Calculated properties

As measured, Sb2SeTe2 (R-3m) has a bulk modulus of 44 GPa (powder, high-pressure X-ray diffraction). According to SevenNet-l3i5+D3(BJ) (machine-learned potential), Sb2SeTe2 (C2/m) has a bulk modulus B of 32 GPa. According to PET-OMat-S (machine-learned potential), ZrV2Ge2 (#127) has a bulk modulus B of 144 GPa. At the PET-MAD-S 1.6 (machine-learned potential) level, ordered Mg0.25Zn0.25Hg0.5S0.25Te0.75 (#38) shows a bulk modulus B of 41 GPa. According to MACE-MPA-0 (machine-learned potential), Mn3PtNi4 (#65) has a bulk modulus B of 153 GPa. According to PBEsol, In3PAs2 (#6) has a bulk modulus B of 59 GPa. According to PBEsol, CaAlGeO4F (#15) has a bulk modulus B of 116 GPa. According to PBEsol, palladium monosilicide (#129) has a bulk modulus B of 174 GPa. According to r2SCAN, CsRbCa2Bi2 (P4mm) has a bulk modulus B of 17 GPa. At the PET-OMat-S (machine-learned potential) level, FeAu4 (#139) shows a bulk modulus B of 134 GPa. According to PBEsol, SrPt2ZnGe (#119) has a bulk modulus B of 106 GPa. According to PET-OMat-S (machine-learned potential), B20 PtAl has a bulk modulus B of 183 GPa. At the EAM (force field) level, CuAg4Al4 (I4/mmm) shows a bulk modulus B of 117 GPa. At the r2SCAN level, Pt4Ni4Ga (#139) (remark: doubtful) shows a bulk modulus B of 227 GPa. At the PBEsol level, Ga2GeTe (#122) shows a bulk modulus B of 52 GPa. At the SevenNet-0 (machine-learned potential) level, Fe3GaAl (R-3m) shows a bulk modulus B of 115 GPa. At the HSE06 level, Y3Ga2Ge2 (C2/m) shows a bulk modulus B of 79 GPa.